Calculated properties

r²SCAN+rVV10 gives Hf2PSe2 in R-3m a crystallographic density Dx of 8.28 g/cm^3, an energy above the lowest-energy combination of other phases of 14 meV per atom, a cohesive energy (E_coh) of 5.96 eV/atom and a Fermi-level density of states of 0.25 per eV per atom.
r²SCAN+rVV10 predicts that a (0001)-oriented InSnS3 surface in P-31m has an IP of 6.01 eV.
a fit to the RPA's screening (on r²SCAN's bands) predicts that cubic Sc2O3 in Ia-3 has a screening parameter μ of 1.44 Å⁻¹.
r²SCAN+rVV10 predicts that copper(II) bromide (CuBr2) in C2/m has a maximum local magnetic moment of 0.47 μB, a net magnetization of 0.00 T and a magnetic energy difference ΔE = E_other − EFM (lowest-energy other order) of -27 meV per magnetic atom. As measured, it has an ordered moment of 0.39 μB (for Cu, 1.8 K, neutron powder diffraction).
r²SCAN+rVV10 gives chalcopyrite cadmium tin arsenide a heat of formation of -0.18 eV/atom. As measured, it has a formation enthalpy of -60.7 kJ/mol, or -0.157 eV/atom.
r²SCAN+DMFT at 600 K with a fixed double counting, paramagnetic, from the conductivity under 0.5 eV predicts that NbMn2 in P63/mmc has a ħω_p (DMFT, σ(ω) integrated from 0 to 0.5 eV) of 4.58 eV.
r²SCAN predicts that the (111) surface of CaAg10Zn2 in Fmmm has a specific surface energy of 0.92 J/m2.
r²SCAN gives Fe8Co2Ga in C2/m a magnetization M of 2.26 Bohr magnetons per atom.
r²SCAN, with independent particles predicts that Fe8Co2Ge in C2/m has a film k at 193 nm of 1.69, a film refractive index at 193 nm of 1.43 and a thickness giving an optical density (OD) of 3 at a wavelength of 193 nm of 65 nm.
r²SCAN predicts that a (100)-oriented Sc3Al5O12 surface in Ia-3d has a specific surface energy of 1.82 J/m2.
r²SCAN, harmonic gives Zr2NiGa3 in Cm a lowest Γ-point optical phonon frequency (r2SCAN, negative if imaginary) of 83 cm^-1, a r2SCAN wavenumber of the highest optical mode at Γ excluding the non-analytical term of 277 cm^-1, an ω_min at cell-doubling q-points (r2SCAN, negative if imaginary) of 75 cm^-1, a r2SCAN imaginary soft-mode frequency (most negative value, 0 if none) of 0 cm^-1, a maximum phonon wavenumber at the r2SCAN level of 281 cm^-1 and a phonon DOS centroid (r2SCAN) of 167 cm^-1.
r²SCAN predicts that Gd2WO6 in P212121 has a volume per atom of 13.4 A^3/atom.